DFT results

## BaNbO7Re (P2_1, #4)
DFT (r2SCAN) results
mean atomic volume: 16.1 Å³/atom

## Ni2Pd4Pt3 (I4/mmm)
DFT (r2SCAN) results
mean atomic volume: 14.2 Å³/atom

## ScGeTe (P4/nmm)
r2SCAN+rVV10 results
mean atomic volume: 21.9 Å³/atom

## CCo2N (P-6m2, #187)
DFT-PBEsol results
mean atomic volume: 7.8 Å³/atom

## diphosphorus trioxide (P2_1, #4)
r2SCAN+rVV10 results
mean atomic volume: 14.4 Å³/atom
experimental value: P2O3 (P21/m): volume = 16.60 Å³/atom (diffraction)

## LuMoW2 (P4/nmm, #129)
DFT (r2SCAN) results
mean atomic volume: 18.4 Å³/atom

## Cd10Mg14Se26Zn3 (R3m, #160)
DFT (r2SCAN) results
mean atomic volume: 26.9 Å³/atom

## BCPSi (P3m1, #156)
DFT (r2SCAN) results
mean atomic volume: 11.2 Å³/atom

## O6TeTl2Zr (R3, #146)
DFT (r2SCAN) results
mean atomic volume: 18.4 Å³/atom

## BaAu2Te2 (Fmmm)
r2SCAN+rVV10 results
mean atomic volume: 30.9 Å³/atom

## β′-molybdenum(VI) oxide
DFT (r2SCAN) results
mean atomic volume: 13.4 Å³/atom
experimental value: volume = 13.18 Å³/atom (diffraction)

## Pr3Al3V2O12 (Ia-3d)
DFT (r2SCAN) results
mean atomic volume: 12.2 Å³/atom

## BrC2HfNb9P7S (R3m, #160)
r2SCAN+D4 results
mean atomic volume: 15.8 Å³/atom

## C3Li4N2 (P4/mmm, #123)
DFT (r2SCAN) results
mean atomic volume: 12.2 Å³/atom

## O8Ti3Zn2 (Pc, #7)
DFT (r2SCAN) results
mean atomic volume: 10.3 Å³/atom

## BNTi2 (Pmmm, #47)
revTPSS results
mean atomic volume: 10.0 Å³/atom

## AuO32Sr16TaTi6 (P4/mmm, #123)
DFT (r2SCAN) results
mean atomic volume: 13.9 Å³/atom

## Ba4Ga2HfO12Te (R-3m, #166)
HSEsol results
mean atomic volume: 13.0 Å³/atom

## HS6Ta3Tl2 (P6_3/mcm, #193)
DFT (r2SCAN) results
mean atomic volume: 20.4 Å³/atom

## Cr5Mg6O24V (P2_1/m, #11)
r2SCAN+U results
mean atomic volume: 12.2 Å³/atom

## TaTe2V3 (C2/m, #12)
DFT-PBEsol results
mean atomic volume: 17.8 Å³/atom

## BaIn2S6Si (P3_1, #144)
HSE06+D3 results
mean atomic volume: 24.1 Å³/atom

## KO4Rh2 (Pmmn, #59)
DFT (r2SCAN) results
mean atomic volume: 14.4 Å³/atom

## RhTe6Zr2 (C2/m, #12)
DFT (r2SCAN) results
mean atomic volume: 30.9 Å³/atom